First-principles data

crystal, space group, case, experiment, functional, remark, result
Ba3ZnAs2O, "P4/mmm, No. 123", at p = 0.5 GPa, -, DFT-r2SCAN, -, relative volume change -1.464 %
FeCo4Ni, "P6/mmm, No. 191", using the FeCo4Pt cell parameters, -, DFT-HSE06, -, net spin moment 1.93 μ_B/atom
K2CuAuI6, I4/mmm, -, -, DFT-PBEsol, -, average volume per atom 37.0 Å3/atom
MgPb2Zn3Te6, "P3m1, No. 156", -, -, SevenNet-l3i5 (machine-learned potential), without LO-TO splitting, top zone-centre optical mode 229 cm^-1
Y3NiZn2Al3, "P-62m, No. 189", -, -, MACE-MPA-0 (machine-learned potential), -, enthalpy of formation -0.54 eV per atom
TlCu3Se2, "C2/m, No. 12", under biaxial strain of +3% in the (001) plane, -, r2SCAN+SOC, -, computed minimum direct band gap 0.536 eV
Pb3TaTi2O9, "P-3m1, No. 164", -, -, MACE-MPA-0 (machine-learned potential), -, polycrystalline shear modulus in the Voigt-Reuss-Hill approximation 73.15 GPa; Young's modulus E in the Hill approximation 190.3 GPa; elastic modulus C11 260.3 GPa; elastic modulus C12 110.3 GPa; elastic modulus C13 106.7 GPa; elastic modulus C33 267.4 GPa
Mg2HgBeTe4, "P3m1, No. 156", -, -, WC, -, enthalpy of formation -0.47 eV per atom
C6H10S2, "P21/c, No. 14", under biaxial strain of +1.5% in the (001) plane, -, HSE06+D3, -, computed E_gap 4.81 eV
Sn2Ge3C, P3m1, -, -, mBEEF, -, electronic density of states near the Fermi level (within about 0.2 eV) 0.084 states/eV per atom
Mn3ZnC2, "P63/mmc, No. 194", in the ferromagnetic phase, -, rMS-RPBEl, -, net spin moment 1.03 μ_B/atom
WHf3S4Se4, R3m, -, -, DFT-r2SCAN, -, electronic density of states near the Fermi level (within about 0.4 eV) 0.375 states/eV per atom
CuNbO3, "P21/c, No. 14", under biaxial strain of -2% in the (001) plane, unstrained CuNbO3 (phase not stated): band gap 2.0 eV (approximate), GW (G0W0@r2SCAN), -, computed E_gap 1.14 eV
Sn2Ge3Se5, Immm, +3% biaxial strain in the (001) plane, -, DFT-r2SCAN, -, average volume per atom 25.2 Å3/atom
C8H20AsLiO4, "C2/c, No. 15", at p = 12 GPa, -, rVV10, -, average volume per atom 6.3 Å3/atom
NiAl, "R-3m, No. 166", -, "NiAl (Pm-3m): shear modulus 71.5 GPa (polycrystal, 295 K); NiAl (Pm-3m): Young's modulus 183.1 GPa (ultrasonic pulse-echo)", DFT-r2SCAN, -, electronic density of states near the Fermi level (within about 0.2 eV) 0.382 states/eV per atom; average vF 6.492 10⁵ m/s; polycrystalline shear modulus in the Voigt-Reuss-Hill approximation 69.81 GPa; Young's modulus E in the Hill approximation 182.9 GPa; elastic modulus C11 253.9 GPa; elastic modulus C12 109.6 GPa